Calculated properties

- Zr4SiN2 (Cmcm): r2SCAN meta-GGA resistivity at 300 K of a square wire 8 nm wide in r2SCAN, with any correction for spin-orbit coupling 56.5 μΩ cm, Drude lifetime of the electrons at 300 K in r2SCAN, with any correction for spin-orbit coupling 8.7 fs, phonon-limited resistivity at 77 K by Ziman's formula in r2SCAN, with any correction for spin-orbit coupling 7.38 μΩ cm, plasma energy in r2SCAN, with any correction for spin-orbit coupling 2.88 eV, rise of the phonon-limited resistivity with temperature at 300 K in r2SCAN, with any correction for spin-orbit coupling 0.407 % per K, ratio of the highest to the lowest resistivity by direction 2.80
- Tb2C2Te (C2/c): r2SCAN meta-GGA (remark: without scattering by electrons; metallic, and in good metals electrons carry most of the heat; the lattice part leaves out scattering by electrons, so may be too high) lattice thermal conductivity along a at 300 K by the Boltzmann equation in r2SCAN 2.76 W/(m K), lattice thermal conductivity along b at 300 K by the Boltzmann equation in r2SCAN 1.87 W/(m K), lattice thermal conductivity along c at 300 K by the Boltzmann equation in r2SCAN 2.26 W/(m K), mean lattice thermal conductivity with one isotope of each element at 300 K by the Boltzmann equation in r2SCAN 2.36 W/(m K), lattice thermal conductivity in its best direction at 300 K by the Boltzmann equation in r2SCAN 2.91 W/(m K)
- Ca2NdNbO6 (Pc): HSE06 hybrid DFT (remark: 4f levels left out) calculated least direct gap 5.38 eV
- pyrochlore Lu2Ge2O7 (Fd-3m): r2SCAN meta-GGA formation energy -2.84 eV per atom
- CuAl5 (Cmcm), spin-orbit: if heavy: linear response in r2SCAN electron-phonon coupling λ 0.35
- alpha-ZrSi: r2SCAN meta-GGA product of λ and the phonons' mean square energy in r2SCAN, with any correction for spin-orbit coupling 138 meV², logarithmic mean energy of the phonons that couple in r2SCAN, with any correction for spin-orbit coupling 25.6 meV
- ScNb3C4 (C2/m): r2SCAN, intrinsic part, bands filled at 300 K spin Hall conductivity in r2SCAN with the spin along its own flow 91 ħ/e S/cm, spin Hall conductivity in r2SCAN -139 ħ/e S/cm
- Pr3Bi2Te (C2/c), (1 0 -1) slab: r2SCAN+rVV10 work function 3.37 eV
- ZrTi5C6 (C2/m): r2SCAN meta-GGA bulk modulus 254 GPa
- AuIn3O6 (P-1): ensemble Monte Carlo (on r2SCAN's valleys corrected by HSE06) mean velocity of electrons over their first 50 nm at 300 kV/cm 1.89 10⁷ cm/s, drift velocity of electrons at 300 kV/cm 1.15 10⁷ cm/s
- LaMgAl3 (I-4m2): r2SCAN meta-GGA bulk modulus 65 GPa
- NiGeF6 (R-3), (0001) slab: r2SCAN+U surface energy 0.68 J/m²
- Sc4MgAg3 (Pmmm): r2SCAN meta-GGA formation energy -0.20 eV per atom
- CaTaN2 (R-3m): r2SCAN meta-GGA formation energy -1.43 eV per atom; vs measured: formation enthalpy -643.7 kJ/mol (powder, high-temperature oxide melt drop solution calorimetry)
- MgAl2Se2S2 (R-3m): r2SCAN+rVV10 bulk modulus 38 GPa
- CdIn4Sb4S (R3m): r2SCAN+rVV10, Reuss's bound at 300 K Reuss bulk modulus at 300 K by r2SCAN with dispersion forces 45.9 GPa
- MgAl2Te4 (I-4), carriers: holes, per-atom: 0.1: DFT (PBEsol) superconducting temperature with 0.1 holes per atom 3.0 K, superconducting temperature by anisotropic theory with 0.1 holes per atom 3.2 K, electron-phonon coupling λ with 0.1 holes per atom 0.77, logarithmic mean energy of the phonons that couple with 0.1 holes per atom 6.9 meV
- V2O4F (Cc): r2SCAN+U volume 14.2 Å³ per atom
- CoAl2O4 (Fd-3m): Meep, on r2SCAN+U with the gap of HSE06 wire-grid extinction ratio at 248 nm 0.1 dB, wire-grid transmittance at 248 nm 99 %
- Fe3Si (P4/mmm): r2SCAN meta-GGA formation energy -0.14 eV per atom; vs measured: Fe3Si (Fm-3m): formation enthalpy -93.8 kJ/mol (298 K)
- Sc8RuAg2 (C2/m), (1 0 0) slab: r2SCAN meta-GGA surface energy 1.40 J/m²
- Na2In2GeS6 (Cc): r2SCAN+rVV10 bulk modulus 25 GPa
- CoPbSi (F-43m): r2SCAN, for the best-conducting or the mean polarisation (remark: above a zero of ε1 at 1.36 eV that is too damped to count) energy of the lowest plasmon for the best-conducting or the mean polarisation 15.14 eV
- Pr8Ru3Ir2 (C2/m): r2SCAN meta-GGA shear modulus 21 GPa, Young's modulus 56 GPa
- Y5Ru (C2/m): r2SCAN meta-GGA root-mean-square Fermi velocity 2.16 10⁵ m/s, plasma frequency along a 1.59 eV, plasma frequency along b 2.23 eV, plasma frequency along c 1.68 eV
- Ta3Pd2 (R-3m): r2SCAN+rVV10 plasma frequency along a 6.46 eV, plasma frequency along b 6.46 eV, plasma frequency along c 4.02 eV, highest plasma frequency of any direction 6.46 eV
- Ga2SnTe (I-42d), temperature: 300: HSE06 hybrid DFT lattice thermal conductivity in its best direction at 300 K by the Boltzmann equation in HSE06 8.77 W/(m K), mean lattice thermal conductivity with one isotope of each element at 300 K by the Boltzmann equation in HSE06 8.55 W/(m K), share of the heat-carrying phonons' scattering that is by four-phonon collisions at 300 K by the Boltzmann equation in HSE06 11.9 %, free path beyond which half of the heat is carried at 300 K by the Boltzmann equation in HSE06 193.5 nm, lattice thermal conductivity along a at 300 K by the Boltzmann equation in HSE06 8.77 W/(m K), lattice thermal conductivity along b at 300 K by the Boltzmann equation in HSE06 8.77 W/(m K)
- MgAl2Te2S2 (R-3m): r2SCAN+rVV10, averaged at 300 K mean hole mass 0.87 mₑ
- AgCuCdSiS4 (I-4): r2SCAN meta-GGA volume 20.5 Å³ per atom
- NaLuTi2O6 (Pmn21): HSE06 hybrid DFT calculated least direct gap 4.16 eV
- Mg4CdTe5 (I-4), (2 1 0) slab: r2SCAN+rVV10 ionization energy 5.98 eV
- SmNbB4 (P6/mmm): r2SCAN, harmonic lowest optical phonon at Γ (negative if imaginary) by r2SCAN 161 cm⁻¹, highest phonon at Γ without the LO shift by r2SCAN 749 cm⁻¹, lowest phonon among the waves that double the cell (negative if imaginary) by r2SCAN 106 cm⁻¹, most imaginary phonon (negative, or 0 if there is none) by r2SCAN 0 cm⁻¹, top of the phonon spectrum by r2SCAN 767 cm⁻¹, mean phonon frequency by r2SCAN 458 cm⁻¹